First-principles data

half-Heusler CoSbTi (F-43m), +2.4% uniaxial strain along [110], other dimensions held; DFT-LDA; calculated bandgap energy 1.05 eV
rhombohedral B6Ba2CdO12 (R-3), +1.5% shear strain between [1-100] and [0001]; HSE06@PBE; calculated bandgap energy 6.00 eV; vs experiment: unstrained B6Ba2CdO12 (R-3): band gap 4.59 eV (powder, UV-vis-NIR diffuse reflectance)
cubic Ge3N4 (I-43d), on the lattice of Zr3N4; HSE06@PBE; calculated bandgap energy 3.90 eV
Cs2RbCl3 (I4/mmm); HSE06@PBE; calculated bandgap energy 6.05 eV
cubic O4SiZr (F-43m); DFT (PBE); calculated bandgap energy 4.91 eV; vs experiment: O4SiZr (I41/amd): band gap 7.1 eV (estimate from synchrotron-excited luminescence spectra)
orthorhombic ordered AlP0.5As0.25Sb0.25 (Pmm2), +0.5% uniaxial strain along [100]; DFT (PBEsol); calculated bandgap energy 0.55 eV
tetragonal Al2AsO8P (I-4), +1.2% biaxial strain in the (001) plane; HSE06@PBE; calculated bandgap energy 6.64 eV
tetragonal NbO4Y (P-4m2); DFT (PBEsol); calculated bandgap energy 1.64 eV; vs experiment: NbO4Y (monoclinic fergusonite, C2/c): band gap 4.55 eV (powder, UV-vis diffuse reflectance)
hexagonal MoNiP2 (P63/mmc); DFT (PBEsol); calculated bandgap energy 0.00 eV
Au2BrI (Amm2), on the lattice of Au2ClI; PBE+D3(BJ); calculated bandgap energy 0.00 eV
fluorite-type CoSi2 (Fm-3m), +2.4% biaxial strain in the (001) plane, other dimensions held; PW91; calculated bandgap energy 0.00 eV
SnZn2O3 (P3m1); optB86b-vdW; calculated bandgap energy 0.00 eV
Se8TaTiZr2, atomically thin sheet; DFT (PBEsol); calculated bandgap energy 0.00 eV
rhombohedral ordered Hg0.6Zn0.4S0.6Se0.4 (R3m); DFT-LDA (remark: doubtful: so small a gap may close between the k-points); calculated bandgap energy 0.05 eV
hexagonal BGaP2 (P-6m2); HSE06 hybrid DFT; calculated bandgap energy 0.69 eV
BaPd2CSe (P4mm), +2% biaxial strain in the (100) plane, other dimensions held; DFT-LDA; calculated bandgap energy 0.00 eV
monoclinic HfO4V (P21); HSE06 hybrid DFT (remark: doubtful: the step to a band edge, which was taken from another method's bands, may not hold here); calculated bandgap energy 1.97 eV
CdZnO2 (Pmn21); HSE06@PBE; calculated bandgap energy 1.46 eV
InAu2As2P (P3m1); HSE03; calculated bandgap energy 0.00 eV
NaLiO2 (P63/mmc); optB88-vdW; calculated bandgap energy 2.42 eV
tetragonal ordered Sc0.5Ga0.5N (P4/mmm), +1% biaxial strain in the (100) plane; HSEsol; calculated bandgap energy 0.19 eV
triclinic ordered Sn0.125Ge0.125Si0.75 (P1), P1 order with 67% unlike pairs; DFT (PBE); calculated bandgap energy 0.39 eV
B1 FK, +1% uniaxial strain along [111]; GW (G0W0@LDA); calculated bandgap energy 10.15 eV; vs experiment: unstrained FK (Fm-3m): band gap 10.9 eV
HfZrSiO6 (P3m1), on the lattice of HfZrTiO6; DFT (PBE); calculated bandgap energy 2.50 eV